Simulation summary

crystal  symmetry  case  functional  result  observed
K$_2$ThO$_3$  C2/m  temperature: 300  Boltzmann equation in PET-MAD, on a structure that the potential relaxed and DFT didn't  share of the lattice thermal conductivity that is tunnelling between modes at 300 K by the Boltzmann equation in a learned potential 25 %; share of the heat-carrying phonons' scattering that is by four-phonon collisions at 300 K by the Boltzmann equation in a learned potential 26 %; free path beyond which half of the heat is carried at 300 K by the Boltzmann equation in a learned potential 3.3 nm  -
Ir2GeSi  Pmc21  -  r2SCAN with the coupling to phonons  Sommerfeld coefficient γ in r2SCAN 14.96 mJ/(mol K²)  -
HfTiCCl2  P3m1  -  r2SCAN+rVV10  volume 16.6 Å³/atom  -
orthorhombic CsSnBr$_3$  Pnma  -  r2SCAN+rVV10  mean mass of the heavier carrier 0.30 mₑ  -
MgIBr  R3m  -  r2SCAN's bands with HSE06's correction to the gap (with spin-orbit coupling)  theoretical band gap with spin-orbit coupling 3.88 eV  -
Ba$_2$PdTe  R-3m  -  hybrid DFT (HSE06)  volume 39.7 Å³/atom  -
Na$_3$VO$_2$F$_4$  P1  -  hybrid DFT (HSE06)  theoretical band gap 4.89 eV  -
Chevrel phase InMo$_6$Se$_8$  -  -  DFT (r2SCAN)  energy above competing phases 32 meV/atom; states at Fermi level 0.63 per eV per atom  -
KZn4As3  R-3m  -  r2SCAN+rVV10  magnetic moment 0.00 μB/atom  -
Ga$_2$SnO$_4$  Ama2  -  DFT (r2SCAN)  magnetic moment 0.00 μB/atom  -
K$_4$Ge(P$_2$S$_6$)$_2$  C2/c  -  r2SCAN+rVV10  volume 25.3 Å³/atom  volume 25.91 Å³/atom (293 K, diffraction)
PbLu$_2$O$_2$  I4/mmm  -  r2SCAN+rVV10  formation energy -2.78 eV/atom  -